Calculated properties

1. trigonal MnNb₂S₄Se₂ (space group P3m1, #156), FM state: HSE total magnetic moment per atom 0.51 μ_B/atom
2. tetragonal K₂CdGeSe₄ (space group I4̄, #82): LAK harmonic average of the effective mass of holes over crystal directions 0.797 m₀, median optical excitation energy 5.886 eV
3. monoclinic Cs₂PdHg₂Cl₈ (space group C2/m, #12): M06-SX computed VBM–CBM gap 4.17 eV
4. hexagonal W₂Fe₃P (space group P6₃/mmc, #194): PET-OMat-S (machine-learned potential) average volume per atom 12.0 Å³/atom
5. Cs3Cl2Br (space group P-6m2), +0.8% uniaxial strain along [0001]: GGA-PBEsol unit cell dimension a 4.774 Å, lattice parameter c 12.96 Å, density 3.567 g/cm3, mean nearest-neighbor separation 3.483 Å, shortest Br–X distance (X in the first shell) 3.570 Å, distance from Br to its farthest first-shell neighbor 3.570 Å
6. orthorhombic V₂MoPb (space group Ama2, #40): GGA-PBEsol power reflection coefficient at 589 nm 61.52 %, real refractive index (193 nm) 1.791
7. triclinic ScPS₂Se₂ (space group P1, #1): DD-r2SCANH computed smallest valence-to-conduction band gap at the same k-point 2.047 eV
8. cubic TiGa₇ (space group Fm3̄m, #225): HSE (remark: without LO-TO splitting) ω_max(Γ) 208 cm-1
9. AuCu3-type UIr₃: rSCAN density of states within about 0.2 eV of the Fermi energy 1.001 states/eV per atom, ⟨v_F⟩ 2.579 10⁵ m/s
10. rhombohedral Cr₃GaTiSe₈ (space group R3m, #160), up-up-down spin configuration: MGGAC total magnetic moment per atom 0.23 μ_B/atom
11. D019 MoCo₃ (space group P6₃/mmc, #194), biaxially strained by -0.5% in the (0001) plane: EAM (force field) average volume per atom 12.1 Å³/atom [measured: unstrained MoCo3 (P63/mmc): volume 11.69 Å³/atom (diffraction)]
12. Zn3HgSe4 (space group Pmm2): r²SCAN average volume per atom 24.3 Å³/atom
13. rhombohedral ZrMoCN (space group R3m, #160), external pressure of 3 GPa: DFT-LDA density of states within about 0.2 eV of the Fermi energy 0.374 states/eV per atom, ⟨v_F⟩ 4.984 10⁵ m/s
14. Mg2Ge3ZnS6 (space group P2/m): PET-OMAD-S (machine-learned potential) VRH shear modulus G 43.85 GPa, VRH Young's modulus 110.4 GPa, Poisson's ratio (Voigt–Reuss–Hill average) 0.259, polycrystalline longitudinal sound velocity 5.779 km/s, transverse wave speed c_T in a polycrystalline solid 3.295 km/s, θ_D^el 416.3 K
15. rhombohedral Li₂Lu₂Pd₂PbSi (space group R3m, #160): GGA-PBEsol bulk modulus K 97 GPa
16. tetragonal RhCo₃Al₄ (space group P4/mmm, #123), +2.25% strain along [001], no Poisson relaxation: MACE-MPA-0 (machine-learned potential) strain energy E_s 5.237 meV/atom, σ_uniaxial (tensile > 0) 5.959 GPa
17. tetragonal Bi (space group I4/mmm, #139): GGA-PBEsol bulk modulus K 59 GPa [measured: Bi (R-3m): bulk modulus 32 GPa (298 K)]
18. HfTe (space group P4/nmm): HSE06+D3(BJ) (remark: doubtful: it relaxed to a cell whose proportions differ from the given one's by over 8%) density of states within about 0.2 eV of the Fermi energy 0.348 states/eV per atom, ⟨v_F⟩ 3.429 10⁵ m/s
19. tetragonal LaZn₃Al (space group I4mm, #107): PET-OMat-S (machine-learned potential) average volume per atom 20.1 Å³/atom
20. inverse Heusler Fe₂CoSi (space group F4̄3m, #216), under biaxial strain of +3% in the (001) plane, other dimensions fixed: DFT-LDA orbital contribution to the magnetic moment of the most magnetic element 0.028 μB, strain energy E_s 30.10 meV/atom, average in-plane normal stress (+ tensile, − compressive) 14.69 GPa
21. hexagonal Nb₂Mn₃Pt (space group P6₃/mmc, #194): HSE average volume per atom 13.7 Å³/atom
22. monoclinic Mo₁₆AgAu (space group C2/m, #12), uniaxial [100] strain of +1.6%: r²SCAN computed VBM–CBM gap 0.00 eV
23. tetragonal ordered CuS₀.₅Te₀.₅ (space group I4̄2d, #122): PBEsol+DMFT largest lasting magnetic moment of any d shell in the paramagnetic regime 0.007 μB, largest instantaneous d-shell magnetic moment 0.322 μB, quasiparticle mass enhancement 1.002
24. rock-salt YN (space group Fm-3m), +0.8% biaxial strain in the (110) plane: r²SCAN strain energy E_s 2.072 meV/atom, average in-plane normal stress (+ tensile, − compressive) 3.020 GPa